Computed values

Crystal	Symmetry	Method	Volume [Å³ per atom]	lab value
Ru2Ge	Pnma, #62	r2SCAN meta-GGA	14	-
TbFeSi	P4/nmm, #129	r2SCAN meta-GGA	18	-
L21 ScPd2Ga	-	r2SCAN meta-GGA	16	volume 15.97 Å³/atom (diffraction)
LaGaTe2	P21/m, #11	r2SCAN meta-GGA	30	-
ordered Cd0.25Zn0.75O	I-42m, #121	HSE06 hybrid DFT	13	-
Ni5GeO4(BO3)2	Pmc21, #26	r²SCAN+U	9	-
Sr3Ga3N5	P-1, #2	r2SCAN meta-GGA	15	-
InSb2S4I	C2/m	HSE06+D3	25	-
TiTaSe4	P2/m, #10	r²SCAN+rVV10	22	-
LaMg4Pd2	P42/mnm	r2SCAN meta-GGA	21	-
K2Pb3I8	C2/m	r²SCAN+rVV10	46	-
defect chalcopyrite mercury thiogallate	-	r2SCAN meta-GGA	23	volume 22.21 Å³/atom (diffraction)